Simulation summary

crystal	space group	system	theory	remark	volume [Å³ per atom]	experimental value
Ga3InS6	R3	-	PBEsol	-	19	-
Zr3Cu2	I4/mmm, no. 139	-	HSE12s+SOC	-	19	-
hexagonal GaN	-	+2.4% uniaxial deformation along [11-20]	r2SCAN	-	12	unstrained GaN (P63mc): volume 11.52 Å³/atom (diffraction)
GeSi3	P-4m2, no. 115	+1.5% biaxial strain parallel to (001)	optPBE-vdW	-	22	-
LaZnGa	P6_3/mmc, no. 194	-	HSE06	-	24	-
Ba4LiAg3P4	Imm2, no. 44	-	PBEsol	-	25	-
HfZr2Co3Zn3In3	Imm2, no. 44	+1.5% biaxial strain parallel to (001)	PBEsol	-	16	-
BaGeO3	R-3, no. 148	-0.5% biaxial strain parallel to (11-20)	PBEsol	-	14	-
GeHfO3	R3m, no. 160	-	LDA	-	14	-
PbSnSSe	P2/m	-	LDA	-	26	-
PdCu3	Pmm2	-	AM05	-	12	PdCu3 (P4/mmm): volume 12.50 Å³/atom (diffraction)
NbTiSi2	Amm2, no. 38	-	r²SCAN+SOC	-	15	-
W2MoSi	Ama2	-	PBEsol	-	15	-
Pt2Ge2TeS	P2_1, no. 4	-	AM05	-	19	-
InB3N4	P-43m, no. 215	at a pressure of 6 GPa	PBEsol	-	8	-
Hf6PtAl2	P-62m, no. 189	-	rMS-RPBEl	-	20	-
KAuC2	P42/mmc	+1.2% biaxial strain in the (001) plane	PET-OMat-S (machine-learned potential)	-	27	-
YCuNiGe2	I-4m2, no. 119	-	PBEsol	-	16	-
CsKAg2O4	C2, no. 5	-1% biaxial strain parallel to (001)	SCAN+rVV10	-	22	-
Sb2S2Se	R-3m	-	optPBE-vdW	-	27	-
FeGa2Si	P63/mmc	-2.4% biaxial strain in the (0001) plane	r2SCAN	-	13	-
CdSe	Fm-3m, no. 225	-2.4% biaxial strain parallel to (110)	PBEsol	-	22	unstrained CdSe (P63mc): volume 28.05 Å³/atom (diffraction)
AgIn3Sb2Te2	P-4m2	+1% biaxial strain in the (001) plane	r2SCAN	-	35	-
Mn3Sn	Pm-3m	-	r2SCAN	not the ground state	17	Mn3Sn (P63/mmc): volume 15.77 Å³/atom (diffraction)
CsRbLi2I4	Imm2, no. 44	-2% biaxial strain parallel to (100)	MACE-MPA-0 (machine-learned potential)	-	42	-
GaAl2NAs2	Imm2, no. 44	-	r2SCAN	-	18	-
VTiCN	P2/m, no. 10	-	HSE06	-	9	-
Hf2TeSe5	Pm	-	r²SCAN+D3(BJ)	-	25	-
MnFeZn4	P4/mmm, no. 123	-0.8% uniaxial deformation along [100]	HISS	-	14	-
PtPdCu6	P4/mmm	-	r2SCAN	-	12	-
LiHSe	Cc, no. 9	+1.6% uniaxial deformation along [001]	MS1	-	19	-
TiNbTa4C6	C2/m, no. 12	-	TM	-	11	-